Calculations on Zr2MgGe (space group P4/mmm) with HSE06 yield a volume of 19.7 Å³ per atom.
With OFR2, we obtain for Al4P3As (space group P-4m2) (-0.8% uniaxial strain along [100]) a volume of 20.9 Å³ per atom.
Calculations on Al3InAsPSb2 (space group Cm) with SCAN0 yield a volume of 26.0 Å³ per atom.
With PET-MAD-S 1.6 (machine-learned potential), we obtain for InZnTi2 (space group P4/mmm) a volume of 17.0 Å³ per atom.
Calculations on Ge4SSeTe2 (space group R-3m) (at 1.5 GPa) with PET-MAD-S 1.6 (machine-learned potential) yield a volume of 23.3 Å³ per atom.
Calculations on In3PtPd2 (space group P-3m1) with PBEsol yield a volume of 17.3 Å³ per atom.
Calculations on Ga2Al2BAs5 (space group R3m) (+0.5% biaxial strain in the (10-10) plane) with r2SCAN yield a volume of 21.2 Å³ per atom.
Calculations on Au2LaSrP2 (space group P-3m1) with PET-MAD-S 1.6 (machine-learned potential) yield a volume of 22.9 Å³ per atom.
With BEEF-vdW, we obtain for SnInAu (space group P2/m) a volume of 25.4 Å³ per atom.
With BEEF-vdW, we obtain for La4Pt2CuAg5 (space group Fmm2) a volume of 24.6 Å³ per atom.
Calculations on AlPt2Mg (space group P4/mmm) with r2SCAN yield a volume of 15.0 Å³ per atom.
With MACE-MPA-0 (machine-learned potential), we obtain for AlOs3 (space group Fm-3m) a volume of 14.0 Å³ per atom.
Calculations on ZrNa2As2 (space group P-3m1) with PET-OMat-S (machine-learned potential) yield a volume of 23.6 Å³ per atom.
With WC, we obtain for SnInCu (space group R-3m) a volume of 21.5 Å³ per atom.
Calculations on Ti2C (space group P-3m1) with SevenNet-0 (machine-learned potential) yield a volume of 13.3 Å³ per atom.
With MACE-MPA-0 (machine-learned potential), we obtain for sodium triniobate (space group C2/c) a volume of 12.9 Å³ per atom. In the lab, NaNb3O8 (Pmmn) shows a volume of 14.05 Å³/atom (diffraction).